Calculated properties

In3Ga2As3Sb2 [Imm2, no. 44] by MACE-MPA-0 (machine-learned potential) => Debye temperature from elastic wave velocities 214.7 K
AcLaTl2Te3Se [C2/m, no. 12], +1% biaxial strain in the (001) plane, other dimensions held by HSE => average nearest-neighbor distance 3.244 angstrom, shortest center-to-vertex distance in the Te coordination polyhedron 3.256 angstrom, maximum distance from Te to its first-shell neighbors 3.518 angstrom
VAu2 [Cmcm, no. 63], -1.5% uniaxial strain along [100] by GGA-PBEsol => cell length a 8.291 angstrom, unit cell dimension b 4.806 angstrom, c lattice constant 4.805 angstrom, ρ_calc 15.44 g/cm3, average nearest-neighbor distance 2.731 angstrom, shortest center-to-vertex distance in the Au coordination polyhedron 2.719 angstrom [measured: VAu2 (Cmcm): a = 8.482, b = 4.81, c = 4.684 Å (diffraction, on the paper's own axes)]
Mg2CuF8 [C2/m, no. 12] by HSE => largest on-site spin moment 0.550 Bohr magnetons